{"compound": "Sc4InN3", "space_group": "P63/mmc", "system": "neutral In vacancy", "method": "r²SCAN", "change in net magnetic moment per vacancy [Bohr magnetons]": 0.00}
{"compound": "Ni2 O3", "space_group": "R-3c, #167", "method": "r2SCAN+U", "D_calc [g/cm³]": 6.03, "signed distance to the hull of all other phases (positive above) [meV atom⁻¹]": 56, "total density of states (TDOS) at EF [per eV per atom]": 0.30, "measured": "Ni2 O3 (phase not stated): density 4.8 g/cm³"}
{"compound": "Ge1 Hf1 Rh1", "space_group": "Pnma, #62", "system": "(001) surface", "method": "r²SCAN", "γ_surf [J m-2]": 2.1}
{"compound": "Al9 N9 Sr19", "space_group": "C2/m, #12", "method": "r2SCAN+rVV10", "calculated band gap [eV]": 0.0}
{"compound": "Cu1 F5 Zn1", "space_group": "P21/c, #14", "method": "r²SCAN", "bulk modulus [GPa]": 56}
{"compound": "In1 Te4 Y5", "space_group": "Immm, #71", "system": "H interstitial (H_i)", "method": "r2SCAN+rVV10", "binding energy Eb of one inserted H atom [eV]": 0.19, "excess volume of the cell with one added H atom over the pristine cell [Å³]": 4.3, "change in total magnetic moment of the cell on adding one H atom [Bohr magnetons]": 0.00}
{"compound": "As2 Li1 Pd7", "space_group": "I4/mmm, #139", "method": "r²SCAN", "formation energy from the elements [eV atom⁻¹]": -0.4}
{"compound": "Nb5 Ni4 P4", "space_group": "I4/m, #87", "system": "face: (0 0 1), rich: P", "method": "r²SCAN", "surface energy of the most stable (001) termination in the P-rich limit [J m-2]": 1.82, "WF of the (001) termination with the lowest surface energy at the P-rich chemical potential limit [eV]": 4.82}
{"compound": "Cu2 Sb2 Sr1", "space_group": "I4/mmm, #139", "method": "r²SCAN", "formation energy from the elements [eV atom⁻¹]": -0.5}
{"compound": "Au1 Er1 Se3 Sr1", "space_group": "Cmcm, #63", "method": "r2SCAN+rVV10", "D_calc [g/cm³]": 7.74, "signed distance to the hull of all other phases (positive above) [meV atom⁻¹]": 58}
{"compound": "Ce1 O3 Sr1", "space_group": "R-3, #148", "method": "r²SCAN", "formation energy from the elements [eV atom⁻¹]": -3.4, "measured": "Ce1 O3 Sr1 (Pnma): formation enthalpy -1687 kJ/mol (298.15 K, solution calorimetry in HCl + KI)"}
{"compound": "As3 Co3 Ni1 S5", "space_group": "R3, #146", "method": "r²SCAN", "net spin moment [μ_B/atom]": 0.2}
{"compound": "CdFe2O4 spinel ferrite", "system": "start: r²SCAN", "method": "spin-polarised G0W0@r2SCAN", "lowest empty d level relative to the conduction band minimum (G0W0 on top of r²SCAN) [eV]": 0.00}
{"compound": "Lu1 O4 W1", "space_group": "P2/c, #13", "method": "r2SCANh", "mean atomic volume [Å3/atom]": 12}
{"compound": "C1 Cl1 La1", "space_group": "C2/m, #12", "method": "r²SCAN", "bulk modulus [GPa]": 21}
{"compound": "YCo4B", "space_group": "P6/mmm", "method": "r²SCAN", "remark": "the magnetic order is undecided", "net spin moment [μ_B/atom]": 0.8, "measured": "saturation moment per atom 0.442 μB (CeCo4B type, 4.2 K)"}
{"compound": "Cr1 Sb2", "space_group": "C2/c, #15", "method": "r²SCAN", "maximum local moment m_max [Bohr magnetons]": 3.40, "magnetisation μ0M [T]": 0.50, "unsigned degree of spin polarisation at EF [%]": 4, "measured": "Cr1 Sb2 (I4/mcm): saturation moment per atom 0.4 μB (saturation moment); Cr1 Sb2 (orthorhombic marcasite, Pnnm): ordered moment 1.9 μB (for Cr, neutron diffraction)"}
{"compound": "CdSc2S4 thiospinel", "method": "r²SCAN", "formation energy from the elements [eV atom⁻¹]": -1.8}
{"compound": "S1 Si8 Te7", "space_group": "P-1, #2", "method": "r2SCAN+D4", "formation energy from the elements [eV atom⁻¹]": 0.2}
{"compound": "Au2Al2Sn", "space_group": "P63/mmc", "method": "r²SCAN", "net spin moment [μ_B/atom]": 0.0}
{"compound": "Sn3 Sr1", "space_group": "R-3m, #166", "method": "PBEsol", "modulus of rigidity [GPa]": 20, "tensile modulus [GPa]": 51}
{"compound": "chalcopyrite MgSiAs2", "space_group": "I-42d, #122", "method": "r2SCAN, at 300 K with vibrations", "phonon-corrected volume V at 300 K from the r2SCAN meta-GGA [Å3/atom]": 23.55}
{"compound": "Al32 As1 P15 Sb16", "space_group": "I-4, #82", "method": "HSEsol", "calculated band gap with SOC [eV]": 1.60, "D_calc [g/cm³]": 3.60, "signed distance to the hull of all other phases (positive above) [meV atom⁻¹]": 34}
{"compound": "rhombohedral Bi2Te3", "method": "r2SCAN+rVV10", "D_calc [g/cm³]": 7.56, "E_coh [eV atom⁻¹]": 2.77, "measured": "density 7.7 g/cm³ (rhombohedral, 293 K), cohesive energy 2.34 eV per atom (heats of formation)"}